Q: What does DFT (PBEsol) give for SiSn in Cm?
A: The average nearest-neighbor distance at the 4-coordinate Sn site is 2.684 Å.

Task: estimate the DFT (PBEsol) result for FeSi-type RuGe.
Answer: a 4.828 Å, density 10.25 g/cm^3, mean NN distance 2.446 Å, shortest bond length from Ge to its first coordination sphere 2.446 Å and longest Ge bond length in the first coordination shell 3.001 Å
Measurements on it find a = 4.85 Å (cubic).

Task: estimate the WC result for CaIn$_{2}$Si$_{2}$ in P4mm (+1% isotropic strain within the (001) plane) (remark: doubtful).
Answer: near-Fermi-level density of states (DOS, window half-width ≈ 0.2 eV) 0.193 states/eV per atom

Q: What does DFT (PBE) give for CdCaO$_{2}$ in P$\bar{4}$m2?
A: The m$_{e}$* is 0.32 m0.

Q: What does DFT (PBEsol) give for TaWMoAs3 in P3m1?
A: The density is 11.65 g/cm^3, the mean NN distance is 2.552 Å, the a is 3.333 Å, the c-axis length is 10.15 Å and the average nearest-neighbor distance at the 6-coordinate As site is 2.563 Å.

Task: estimate the DFT (r2SCAN) result for a 2D form of cadmium(II) fluoride (CdF$_{2}$) (under an in-plane biaxial strain of +3%).
Answer: mean in-plane stress (σ$_{xx}$ + σ$_{yy}$)/2 (negative in compression) 1.769 N/m

Q: What does SevenNet-l3i5 (machine-learned potential) give for La$_{2}$MoN$_{2}$O$_{2}$ in P$\bar{6}$m2 (remark: doubtful: it relaxed to a cell whose proportions differ from the given one's by over 8%)?
A: The average volume per atom is 16.9 Å³/atom.

Task: estimate the DFT (PBE) result for Fe3Au3O8 in R32 (-3% biaxial strain in the (0001) plane).
Answer: a 7.591 Å, c-axis length 10.19 Å, density 8.685 g/cm^3, mean NN distance 1.900 Å, shortest bond length from Fe to its first coordination sphere 1.814 Å and longest Fe bond length in the first coordination shell 1.911 Å

Task: estimate the DFT (PBEsol) result for Cd$_{2}$SeTe in R$\bar{3}$m.
Answer: density 7.320 g/cm^3, mean NN distance 2.870 Å, a 4.077 Å, c-axis length 20.39 Å and average nearest-neighbor distance at the 6-coordinate Cd site 2.905 Å

Task: estimate the PBE+D3(BJ) result for alpha-BiI in C2/m.
Answer: average volume per atom 39.1 Å³/atom
Experimentally, it has a volume of 39.31 Å³/atom (diffraction).

Task: estimate the SevenNet-l3i5 (machine-learned potential) result for CaLaScO$_{4}$ in I4mm.
Answer: lowest ω$_{opt}$(Γ) (< 0 if imaginary) -194.6 cm-1

Task: estimate the HSE06@PBE result for BaSrAsI in R3m.
Answer: theoretical direct band gap 2.026 eV

Task: estimate the HSE06@PBE result for CsSbP2O8 in P-3 (-0.8% uniaxial strain along [0001]).
Answer: theoretical direct band gap 5.182 eV

Task: estimate the PBE0@PBE result for SnSiO$_{4}$ in I4$_{1}$md.
Answer: theoretical direct band gap 5.022 eV

Q: What does DFT (PBE) give for β-digallium triselenide (-1.5% biaxial (100) strain at constant perpendicular cell length)?
A: The E$_{strained}$ − E$_{unstrained}$ is 3.500 meV per atom and the average in-plane normal stress (+ tensile, − compressive) is -1.247 GPa.

Task: estimate the DFT (PBEsol) result for β-molybdenum digermanide (under 3 GPa pressure).
Answer: near-Fermi-level density of states (DOS, window half-width ≈ 0.2 eV) 0.222 states/eV per atom and mean magnitude of the group velocity on the Fermi surface 4.039 10⁵ m/s

Q: What does rSCAN give for TiRuO$_{3}$ in R3c (-3% isotropic strain within the (0001) plane)?
A: The theoretical bandgap energy is 0.42 eV.

Q: What does DFT (PBEsol) give for Ga$_{6}$N$_{5}$P in P3m1?
A: The C$_{33}$ is 308.2 GPa and the C$_{44}$ is 70.46 GPa.

Q: What does DFT (PBEsol) give for Pb$_{2}$GeS$_{3}$ in P$\bar{3}$m1 (+2.4% biaxial (0001) strain at constant perpendicular cell length)?
A: The E$_{strained}$ − E$_{unstrained}$ is 10.77 meV per atom and the average in-plane normal stress (+ tensile, − compressive) is 2.988 GPa.

Task: estimate the PET-OMat-S (machine-learned potential) result for Zn$_{2}$STe in P$\bar{4}$m2.
Answer: polycrystalline shear modulus in the Voigt-Reuss-Hill approximation 25.52 GPa, Hill Young's modulus E$_{H}$ 65.72 GPa, C$_{11}$ 96.76 GPa, C$_{12}$ 19.98 GPa, C$_{13}$ 39.22 GPa and C$_{33}$ 74.17 GPa

Q: What does PET-OMAD-S (machine-learned potential) give for HfTi3 in P4/mmm (+4.5% shear strain between [110] and [001]) (remark: without LO-TO splitting)?
A: The ω$_{max}$(Γ) is 226 cm-1.

Q: What does DFT (r2SCAN) give for CoPd in R$\bar{3}$m?
A: The net magnetic moment μ is 1.14 μB per atom.
In the lab, CoPd (alloy, Fm-3m) shows a saturation moment per atom of 1.165 μB (magnetic induction).

Q: What does PET-OMat-S+D3(BJ) (machine-learned potential) give for InAsAlN$_{3}$ in P2$_{1}$?
A: The average volume per atom is 13.0 Å³/atom.

Q: What does DFT (PBE) give for iron orthoniobate (FeNbO$_{4}$) in Cmmm (remark: not the ground state)?
A: The net magnetic moment μ is 0.83 μB per atom.